{"formula": "Y4Sb3S", "sg": "Pmm2", "case": "(100)-plane biaxial strain: +1.5%", "xc": "rMGGAC", "electronic density of states near the Fermi level (within about 0.2 eV) [states/eV per atom]": 0.355}
{"formula": "Nb2Ru intermetallic", "sg": "I4/mcm", "xc": "SevenNet-l3i5 (machine-learned potential)", "ΔE_f [eV/atom]": -0.10}
{"formula": "strontium zirconium iridium oxide Sr2ZrIrO6", "sg": "C2/m", "xc": "HSE06 hybrid DFT", "highest spin moment of any atom [Bohr magnetons]": 0.582}
{"formula": "TcOF4", "sg": "C2/c", "xc": "rVV10", "V/N [Å3/atom]": 13.9, "expt.": "TcOF4 (P63/m): volume 15.43 Å³/atom (diffraction)"}
{"formula": "MgBe3Po4", "sg": "P-43m", "xc": "DFT (PBEsol)", "V/N [Å3/atom]": 27.5}
{"formula": "bismuthinite (Bi2S3)", "sg": "Pnma", "case": "(100)-plane biaxial strain: -1.5%", "xc": "r2SCAN+D3(BJ)", "remark": "doubtful", "electron band mass [m_e]": 0.47, "expt.": "Bi2S3 (Pnma): electron mass 0.76 m_e (polycrystal, 3.4e+19 carriers per cm³, 295 K)"}
{"formula": "ScCoGa5 intermetallic", "sg": "P4/mmm", "xc": "BEEF-vdW", "electronic density of states near the Fermi level (within about 0.2 eV) [states/eV per atom]": 0.311}
{"formula": "niobium chromium aluminum carbide Nb3CrAl2C2", "sg": "P3m1", "xc": "SevenNet-0 (machine-learned potential)", "polycrystalline shear modulus in the Voigt-Reuss-Hill approximation [GPa]": 56.35, "E_VRH [GPa]": 152.4, "elastic modulus C11 [GPa]": 239.7, "elastic modulus C12 [GPa]": 138.9, "elastic modulus C13 [GPa]": 132.4, "elastic modulus C33 [GPa]": 261.3}
{"formula": "calcium lutetium gold phosphide Ca2LuAu7P3", "sg": "I-4m2", "xc": "DFT (PBEsol)", "remark": "without LO-TO splitting", "highest-frequency Γ mode without LO–TO splitting [1/cm]": 337}
{"formula": "scandium iron oxide Sc3FeO6", "sg": "Cmc21", "xc": "PBEsol+DMFT", "remark": "not the ground state", "largest long-lived d-shell local moment in the paramagnetic state [Bohr magnetons]": 4.626, "largest instantaneous d-shell magnetic moment [Bohr magnetons]": 4.662}
{"formula": "L12 Ni3Sn", "case": "ε_[001] = -2.4%, uniaxial", "xc": "HSE06 hybrid DFT", "theoretical electronic band gap [eV]": 0.00, "expt.": "unstrained Ni3Sn (P63/mmc): band gap 0 eV (a metal, no gap)"}
{"formula": "ZrHf4Co intermetallic", "sg": "P4/mmm", "case": "uniaxial [001] strain of +2.4%, laterally clamped", "xc": "r2SCAN+SOC", "theoretical electronic band gap [eV]": 0.00}
{"formula": "KH3NBr", "sg": "P21", "xc": "r2SCAN meta-GGA", "electron band mass [m_e]": 0.47}
{"formula": "Cs2SiF6", "sg": "Fm-3m", "case": "(111)-plane biaxial strain: +2%", "xc": "evGW0@PBEsol", "theoretical electronic band gap [eV]": 11.37}
{"formula": "C8H6F3NO", "sg": "P-1", "case": "at p = 3 GPa", "xc": "r2SCAN+D3(BJ)", "unit-cell edge length a [angstrom]": 4.780, "cell parameter along the b axis [angstrom]": 6.773, "lattice parameter c [angstrom]": 10.45, "ρ_calc [g/cm³]": 1.986, "average nearest-neighbor distance [angstrom]": 1.176, "minimum first-shell coordination distance d_min of F [angstrom]": 1.343}
{"formula": "InSiO3", "sg": "P-31m", "case": "ε_[1-100] = -2%, uniaxial", "xc": "r2SCAN meta-GGA", "theoretical E_g (direct) [eV]": 2.768}